Simulation summary

Formula  Symmetry  System  Method  Remark  Result  expt.
Bi3 Se4  R-3m  -  PBE+D3(BJ)  -  formation energy from the elements -0.33 eV per atom  formation enthalpy = -204.5 kJ/mol (powder, 298 K, EMF of concentration cells)
(010)-oriented orthorhombic disilver sulfate surface  Fddd  5.7 Å slab  MACE-MPA-0 (machine-learned potential)  -  surface energy 0.20 J/m2  -
Hf2ZrS6  C2/m  sheet, 1 layer  PBE0@PBE  -  ionization potential (IP) 7.23 eV  -
Fe3Al  Fm-3m  (110) surface, 6.1 Å film  DFT-PBE  -  magnetic moment per atom 1.75 μB/atom  -
B20 MnSi  P213  (001) surface, 8.9 Å film  DFT-PBEsol  -  nearest-neighbor distance averaged over all atoms 2.311 angstrom; slab thickness d between the centres of the outermost atoms 7.538 angstrom; minimum nearest-neighbour distance 2.273 angstrom  -
K1 Mg1 P1  Cmme  calcium atom occupying a potassium lattice site (CaK), (110) biaxial strain ε∥ = -4.5% (ordered-cell indexing), 1 of 8 sublattice sites  DFT-PBE  doubtful  total spin magnetic moment of the cell 0.000 μB; maximum local spin moment 0.000 μB  -
(010)-oriented O4 Ta1 V1 surface  Cmmm  13.5 Å slab  DFT-PBE  -  surface energy 0.47 J/m2  -
WMoS4  -  sheet  DFT-PBE  -  ionization potential (IP) 5.84 eV  -
SnPtSe2S2  -  sheet  rev-vdW-DF2  -  electron affinity χ 4.90 eV  -
ordered ZnSe0.75Te0.25  P3m1  -  DFT-PBEsol  -  bulk modulus B 60 GPa  -
TiWO4  I-4m2  (100) surface, 5.8 Å film  AM05  doubtful: it includes the strain energy of another functional's geometry  surface energy 1.44 J/m2  -
Mo3Ag2  C2/m  (100) surface, 13.6 Å film  r2SCAN+SOC  -  density of states within about 0.2 eV of the Fermi energy 0.642 states/eV per atom  -
(10-10)-oriented hcp nickel surface  P6_3/mmc  8.6 Å slab  DFT-PBE  -  nearest-neighbor distance averaged over all atoms 2.435 angstrom; slab thickness d between the centres of the outermost atoms 6.929 angstrom; minimum nearest-neighbour distance 2.410 angstrom  -
Mg2TiGeO6  R3  Li substituting for Mg (site 1 of 2), 1 in 8  DFT-PBE  doubtful  total spin magnetic moment of the cell 0.965 μB; maximum local spin moment 0.084 μB  -
(11-20)-oriented ordered PbSe0.5Te0.5 surface  R-3m  9.0 Å slab  HSE06@PBE  -  ionization potential (IP) 5.10 eV  -
Al3 C5 Ta3  Cm  -  DFT-PBE  doubtful: it includes the strain energy of another functional's geometry  formation energy from the elements -0.13 eV per atom  -
rhombohedral germanium(II) selenide  -  ultrathin sheet, 2 layers thick  rev-vdW-DF2  -  nearest-neighbor distance averaged over all atoms 2.555 angstrom; distance between the outermost atomic planes 5.962 angstrom  -
GaSe  -  Zn substituting for Ga in a sheet, 1 in 18  DFT-PBEsol  doubtful  vacuum work function 5.47 eV  -
(11-20)-oriented C1 Ge1 Si1 Sn1 surface  R3m  9.4 Å slab  WC  -  vacuum work function 4.54 eV  -
ordered W0.5Mo0.5O3  Imma  -  DFT-r2SCAN  -  lattice parameter along the a axis 7.487 angstrom; lattice constant b 7.487 angstrom; length of lattice vector c 8.039 angstrom; ρ_calc 5.539 g cm⁻³; nearest-neighbor distance averaged over all atoms 1.812 angstrom; average distance between Mo and its 5 nearest neighbours 1.859 angstrom  -
Hf1 Mo1 N2  P-6m2  carbon atom occupying a nitrogen lattice site (CN), doped with 12.5% carbon  DFT-PBE  -  lattice parameter along the a axis 3.009 angstrom; length of lattice vector c 5.566 angstrom; average distance from the impurity site to the 6 nearest atoms 2.215 angstrom; change in cell volume per atom 0.360 %  -
Cl4 Pb1 Sr1  -  (11-20) slab, roughly 8 Å in thickness, corresponding to a {110} face of the cubic parent  PBE0@PBE  -  ionization potential (IP) 7.65 eV  -
ordered ZrGe0.5Si0.5O4  I-4  -  HSE06@PBE  -  theoretical widest gap in the density of states around EF 6.008 eV; theoretical electronic gap between occupied and empty levels 6.008 eV  -
LiTi2O4 spinel  -  -  DFT-PBEsol  -  density of states within about 0.4 eV of the Fermi energy 0.336 states/eV per atom  -